Compound & Symmetry & Theory & Calculated VBM–CBM gap [eV] & expt. \\
\hline
monoclinic MnNiS2 & Cm, No. 8 & HSE06 hybrid DFT & 2.4 & - \\
rhombohedral O8P2RbTa & R-3, No. 148 & HSE06 hybrid DFT & 5.4 & - \\
rhombohedral In2Rh5Sc3 & R-3m, No. 166 & r2SCAN meta-GGA & 0.0 & - \\
trigonal F6PtTl2 & P-3m1, No. 164 & HSE06 hybrid DFT & 4.4 & - \\
orthorhombic AlCs2NaP2 & Ibam, No. 72 & vdW-DF3-opt2 & 1.5 & - \\
orthorhombic INTh & Pmmn, No. 59 & HSE06 hybrid DFT & 3.8 & - \\
rhombohedral F6MgZr & R-3, No. 148 & DD-r2SCANH with spin-orbit coupling & 13.3 & - \\
hexagonal MgNaP & P-62m, No. 189 & HSE06 hybrid DFT & 1.0 & - \\
Mg3Sb2 & P-3m1 & HSE06 hybrid DFT & 0.6 & band gap = 0.8 eV \\
monoclinic LiO5V4 & C2/m, No. 12 & r2SCAN meta-GGA & 0.0 & - \\
orthorhombic HfO2 & P21212, No. 18 & HSE06 hybrid DFT & 5.8 & HfO2 (phase not stated): band gap = 5.9 eV \\
tetragonal BaGaSn & I41md, No. 109 & r2SCAN meta-GGA & 0.0 & - \\
MgAgP & Fddd & r2SCAN+rVV10 & 1.0 & - \\
monoclinic AuCsP2 & C2/m, No. 12 & r2SCAN+rVV10 & 0.0 & - \\
MoCl4 & P-1 & r2SCAN+U+rVV10 & 0.7 & - \\
orthorhombic BaO2Pd & Cmcm, No. 63 & r2SCANh & 2.0 & - \\
β-BiNbO4 & - & r2SCAN meta-GGA & 3.0 & optical gap = 3.36 eV (at an unstated temperature, by diffuse reflectance, on a polycrystal) \\
trigonal AlHSnSr & P3m1, No. 156 & evGW0 & 1.2 & - \\
La2EuRh2Te2 & R-3m & DFT (PBE) & 0.0 & - \\
monoclinic AlCl3 & C2/m, No. 12 & HSE06 hybrid DFT & 6.6 & - \\
tetragonal N2Sr & I4/mmm, No. 139 & DFT (PBE) & 0.0 & - \\
rhombohedral HgO6Ra2W & R-3, No. 148 & r2SCANh & 3.4 & - \\
orthorhombic AlF6Y & Imma, No. 74 & HSE06 hybrid DFT & 9.5 & - \\
orthorhombic B3LuO6 & Ibam, No. 72 & DFT (PBE) & 5.0 & - \\
orthorhombic F7TlY2 & Cmmm, No. 65 & DD-r2SCANH with spin-orbit coupling & 8.5 & - \\
Pd5In4 & I4/mmm & r2SCAN meta-GGA & 0.0 & - \\
Hg2PtF6 & R-3 & HSE06 hybrid DFT & 3.9 & - \\
orthorhombic CsHgLaS3 & Cmcm, No. 63 & HSE06 hybrid DFT & 3.0 & - \\
α-MoCl3 & C2/m & HSE06+D3 & 3.1 & - \\
(As2I4)(NH3) & P1 & HSE06 hybrid DFT & 2.1 & - \\
NO & P21/m & HSE06 hybrid DFT & 1.3 & - \\
trigonal AgP2RhS6 & P-31c, No. 163 & HSE06 hybrid DFT & 1.7 & - \\